Computed values

## cubic Y3InN [Pm-3m, #221]
the RPA on formation and cohesion (on r2SCAN's orbitals) results
remark: from fcc In
formation energy from exact exchange plus RPA correlation (EXX+RPA): -1.16 eV atom⁻¹

## Heusler Co2FeGe [Fm-3m, #225]
the RPA on formation and cohesion (on r2SCAN's orbitals) results
remark: from ferromagnetic hcp Co
formation energy from exact exchange plus RPA correlation (EXX+RPA): -0.147 eV atom⁻¹
experiment: formation enthalpy = -46 kJ/mol (give or take 0.022, at 298 K, by direct synthesis calorimetry)

## O3-LiCoO2
the RPA on formation and cohesion (on r2SCAN's orbitals) results
remark: from ferromagnetic hcp Co
formation energy from exact exchange plus RPA correlation (EXX+RPA): -1.691 eV atom⁻¹
experiment: formation enthalpy = -678.1 kJ/mol, or -1.757 eV/atom (powder, 298 K, high-temperature oxide melt drop solution calorimetry)

## tetragonal TiRh8 [I4/mmm, #139]
the RPA on formation and cohesion (on r2SCAN's orbitals) results
remark: from hcp Ti
formation energy from exact exchange plus RPA correlation (EXX+RPA): -0.245 eV atom⁻¹

## CeNi6Zn6 [Immm]
the RPA on formation and cohesion (on r2SCAN's orbitals) results
formation energy from exact exchange plus RPA correlation (EXX+RPA): -0.312 eV atom⁻¹

## Mn3FeS6 [R-3]
the RPA on formation and cohesion (on r2SCAN's orbitals) results
remark: from α-Mn
formation energy from exact exchange plus RPA correlation (EXX+RPA): -0.74 eV atom⁻¹

## antiperovskite Ti3AlN
the RPA on formation and cohesion (on r2SCAN's orbitals) results
remark: from hcp Ti
formation energy from exact exchange plus RPA correlation (EXX+RPA): -0.936 eV atom⁻¹

## Zr2N2S [P63/mmc]
the RPA on formation and cohesion (on r2SCAN's orbitals) results
remark: from hcp Zr
formation energy from exact exchange plus RPA correlation (EXX+RPA): -1.85 eV atom⁻¹

## rock-salt LaN [Fm-3m]
the RPA on formation and cohesion (on r2SCAN's orbitals) results
formation energy from exact exchange plus RPA correlation (EXX+RPA): -1.367 eV atom⁻¹
experiment: formation enthalpy = -299.4 kJ/mol (298 K)

## monoclinic Ca3V2O8 [C2/m, #12]
the RPA on formation and cohesion (on r2SCAN's orbitals) results
formation energy from exact exchange plus RPA correlation (EXX+RPA): -2.96 eV atom⁻¹
experiment: Ca3V2O8 (R3c): formation enthalpy = -3782.5 kJ/mol (298 K)

## orthorhombic AlSiCN [Pmm2, #25]
the RPA on formation and cohesion (on r2SCAN's orbitals) results
formation energy from exact exchange plus RPA correlation (EXX+RPA): -0.79 eV atom⁻¹
RPA cohesive energy: 5.68 eV atom⁻¹

## orthorhombic LaNiIn4 [Cmcm, #63]
the RPA on formation and cohesion (on r2SCAN's orbitals) results
remark: from fcc In
formation energy from exact exchange plus RPA correlation (EXX+RPA): -0.45 eV atom⁻¹